Task: estimate the r2SCAN+rVV10 result for TiHfScB6 [P-6m2, hexagonal].
Answer: volume 9.4 Å³ per atom

Task: estimate the r2SCAN+rVV10 result for Au2PbP2 [Cmcm].
Answer: volume 20.8 Å³ per atom
In experiments on it, the volume is 20.64 Å³/atom (diffraction).

Q: What does r2SCAN give for NaAu2Tl [Pmma]?
A: The volume is 23.2 Å³ per atom.

Task: estimate the r2SCAN result for Be2La3P4N11 [P4bm, tetragonal].
Answer: volume 12.3 Å³ per atom

Task: estimate the r2SCAN+rVV10 result for InAlSb2 [I-42d].
Answer: volume 31.7 Å³ per atom

Task: estimate the r2SCAN result for ReZnN3 [R3c, rhombohedral].
Answer: volume 10.9 Å³ per atom

Task: estimate the r2SCANh result for ordered Hg0.5Zn0.5S [I-42d, tetragonal].
Answer: volume 22.4 Å³ per atom

Q: What does r2SCAN+rVV10 give for NbInI3 [P-1, triclinic]?
A: The volume is 33.0 Å³ per atom.